DFT results

- orthorhombic TiTaNb2Ru4 [#38], at a pressure of 2 GPa: MS2 mean density of states in a window of roughly ±0.2 eV centred on E_F 0.921 states/eV per atom
- monoclinic ordered Sn0.25Si0.25Ge0.5 [#6], Pm chemical order, 44% hetero-pairs: DFT-PBE E_f 0.08 eV/atom
- BiSbTe3, 2D sheet, uniaxial strain of -1.5% in the sheet plane, transverse to the shortest primitive vector: PBE+D4 E_strain 1.277 meV/atom, σ_2D (uniaxial, tensile positive) -0.838 N/m
- orthorhombic BaSrRu2O6 [#38]: rSCAN (remark: doubtful: it includes the strain energy of another functional's geometry) E_f -1.92 eV/atom
- monoclinic TaNbAsP [#7], -0.8% equibiaxial strain in (010): MACE-MPA-0 (machine-learned potential) E_strain 2.915 meV/atom, mean in-plane stress σ_∥ (positive = tensile) -3.630 GPa
- monoclinic TaNbO5 [#10]: HSE06@PBE (remark: doubtful: the cells may differ in a second way, such as a distortion that only some of them made, so their differences needn't come from the stated change) calculated energy gap 3.71 eV
- Ni2ScIn [Fm-3m]: DFT-PBE mean density of states in a window of roughly ±0.2 eV centred on E_F 0.634 states/eV per atom, average Fermi velocity 4.880 10⁵ m/s, Drude ħω_p (rms average over x, y and z) 5.205 eV, product of resistivity and electron mean free path, averaged over directions 9.370 10⁻¹⁶ Ω m²
- Hf2CrN3 [C2/m], C2/m order: DFT-PBEsol E_f -1.47 eV/atom
- tetragonal TiWCo2 [#123]: PET-OMat-S (machine-learned potential) (remark: without LO-TO splitting) highest Γ-point phonon frequency 243 cm-1
- Si3Ge2Sn [Imm2], -2.4% biaxial strain in the (001) plane: PET-OMAD-S (machine-learned potential) atomic volume 22.4 Å^3/atom
- hexagonal TiPBr [#187], +1.5% equibiaxial strain in (0001): DFT (LDA) E_strain 4.506 meV/atom, mean in-plane stress σ_∥ (positive = tensile) 2.270 GPa
- orthorhombic Ba2TiSnO6 [#38], +1.6% [100] uniaxial strain: PET-OMat-S (machine-learned potential) atomic volume 14.3 Å^3/atom
- TaVO5 [Cmmm], at 6 GPa: DFT (r2SCAN) atomic volume 16.4 Å^3/atom; vs observed: TaVO5 (Pnma) at ambient pressure: volume 16.19 Å³/atom (diffraction)
- cubic boron nitride (BN) [#216], +1% equibiaxial strain in (001): GFN1-xTB (tight binding) atomic volume 6.0 Å^3/atom; vs observed: unstrained BN (F-43m): volume 5.91 Å³/atom (diffraction)
- orthorhombic NbW3Se8 [#25], +3.6% [100] uniaxial strain, lateral dimensions fixed: GFN1-xTB (tight binding) mean density of states in a window of roughly ±0.4 eV centred on E_F 0.310 states/eV per atom, E_strain 10.81 meV/atom, longitudinal stress in uniaxial tension (+) or compression (−) 4.845 GPa
- WMoS3Se [P3m1], -0.5% biaxial strain in the (0001) plane: HSE06@PBE calculated energy gap 1.22 eV